DFT results

Calculations on MgV2O6 (magnesium metavanadate) [R-3] with DFT (r2SCAN) yield a bulk modulus B of 72 GPa.
Calculations on Cl3 Rb1 Sr1 [R-3] with DD-RSH-CAM with spin-orbit coupling yield a calculated DD-RSH-CAM minimum direct gap minus fundamental gap of 0.00 eV.
With DFT (r2SCAN), we obtain for Ge1 Pd3 Si2 (100) [P21/c] a work function of 4.70 eV.
With DFT (r2SCAN), we obtain for Ge1 Sr1 Zn1 [P63/mmc] a formation energy per atom of -0.61 eV per atom.
With hybrid DFT (HSE06), we obtain for Cs4 Hf1 S3 Se1 [P-43n] a calculated VBM–CBM gap of 4.01 eV.
Calculations on Fe2 Gd1 O6 Y1 [Pmc21] with hybrid DFT (HSE06) yield a mean atomic volume of 11.3 Å^3/atom.
With r²SCAN+U+rVV10, we obtain for AgCoO2 (silver cobaltite) [P63/mmc] a shear modulus G of 59 GPa and an E of 160 GPa.
Calculations on Ba3 Ge3 O12 Y2 [Ia-3d] with DFT (r2SCAN) yield a calculated density of 5.43 g/cm^3, a signed distance to the hull of all other phases (positive above) of 12 meV per atom and a cohesion energy of 5.84 eV per atom.
In experiments on CuInMo2O8 (C2/c), the volume is 11.46 Å³/atom (diffraction). With DFT (r2SCAN), we obtain for CuInMo2O8 [P-1] a mean atomic volume of 16.9 Å^3/atom.
Calculations on Al1 N4 P1 Zn2 (101) [I-4] with DFT (r2SCAN) (remark: may be polar) yield a surface formation energy of 2.52 J m-2.
With hybrid DFT (HSE06), we obtain for O2 Sr1 Tl2 [P63/mmc] a calculated VBM–CBM gap of 2.26 eV.
Calculations on N1 Pt2 Y4 [P4/mmm] with DFT (r2SCAN) yield a calculated density of 8.72 g/cm^3, a signed distance to the hull of all other phases (positive above) of 175 meV per atom, a cohesion energy of 5.86 eV per atom and a density of states at the Fermi energy of 0.65 per eV per atom.
With DFT (r2SCAN), we obtain for Mg2 S4 Sn1 (100) [Pnma] an ionization potential (IP) of 6.82 eV.
When SnCl4·3H2O (P21/c) is measured, the volume is 14.96 Å³/atom (150 K, diffraction). Calculations on SnCl4·3H2O [P21/c] with r²SCAN+rVV10 yield a mean atomic volume of 14.3 Å^3/atom.
With r²SCANh, we obtain for Mn1 N32 Na1 Sr23 W7 [Cm] a calculated SOC-corrected band gap of 2.02 eV, a calculated density of 5.26 g/cm^3 and a signed distance to the hull of all other phases (positive above) of 75 meV per atom.
With r²SCAN+rVV10, we obtain for LiZnGeVN4 [I-4] a shear modulus G of 75 GPa and an E of 193 GPa.
With hybrid DFT (HSE06), we obtain for Cl10 Cr2 F2 K1 Tl3 V2 [P1] a calculated VBM–CBM gap of 2.85 eV.
Calculations on RbLiO [Pnma] with DD-RSH-CAM with spin-orbit coupling yield a calculated VBM–CBM gap of 5.84 eV.
With DFT (r2SCAN), we obtain for Ca1 F6 Hg1 Rb2 [R3] a mean atomic volume of 19.8 Å^3/atom.
With r²SCAN+rVV10, we obtain for Cu2HfI6 [Pc] a calculated density of 5.59 g/cm^3, a signed distance to the hull of all other phases (positive above) of 0 meV per atom and a cohesion energy of 3.29 eV per atom.
With DFT (r2SCAN), we obtain for Gd25Mo3O48 [R-3] a mean atomic volume of 14.2 Å^3/atom.
Calculations on Ag1 Hg1 [Pmma] with DFT (r2SCAN) yield a calculated density of 13.07 g/cm^3, a signed distance to the hull of all other phases (positive above) of 48 meV per atom, a cohesion energy of 1.62 eV per atom and a density of states at the Fermi energy of 0.30 per eV per atom.
Calculations on Ti5Sn2O12 [P21/m] with r²SCAN+U+rVV10 yield a shear modulus G of 15 GPa and an E of 38 GPa.
With DFT (r2SCAN), we obtain for monoclinic lanthanum monosilicate a calculated density of 5.46 g/cm^3, a signed distance to the hull of all other phases (positive above) of -35 meV per atom and a cohesion energy of 6.95 eV per atom.
Calculations on S3 Se17 Ti3 W4 Zr3 [P3] with r²SCAN+rVV10 yield a formation energy per atom of -1.12 eV per atom.
With DFT (r2SCAN), we obtain for HgGa2Se2 [R-3m] an electron DOS mass of 0.15 m₀, a valence-band DOS effective mass of 0.95 m₀, a minimum interband spacing to the next-higher band over near-edge electron states of 1.34 eV, a smallest principal value of the conduction-band effective mass tensor of 0.15 m₀, a m*e along the heaviest axis of 0.16 m₀ and a magnitude of the exchange splitting of the conduction band edge of 0.00 eV.
Calculations on Er4 Mg3 Si2 (130) [Cmmm] with DFT (r2SCAN) yield a surface formation energy of 1.09 J m-2.
Calculations on Ir2 Li1 V1 (210) [Fm-3m] with r²SCAN+rVV10 yield a surface formation energy of 3.23 J m-2.
Calculations on Ba4 La8 O20 Sn1 Zn3 [P2] with r²SCAN+U yield a formation energy per atom of -3.09 eV per atom.
With DFT (r2SCAN), we obtain for Ni2 O5 Zn1 [C2/m] (remark: the magnetic order is undecided) a net magnetization of 0.25 Bohr magnetons per atom.
With r²SCAN+rVV10, we obtain for Cd30 S11 Se21 Sn1 [Cm] a net magnetization of 0.00 Bohr magnetons per atom.
With band alignment (HSE06, as a correction to r²SCAN+rVV10), we obtain for 6H-carborundum (11-20) a height of the HSE06 conduction band edge above the water reduction level at pH 7 of 0.45 eV, a HSE06 driving force for water oxidation at pH 7 of 1.23 eV and a HSE06 limiting driving force for water splitting at pH 7 on the most stable surface of 0.45 eV.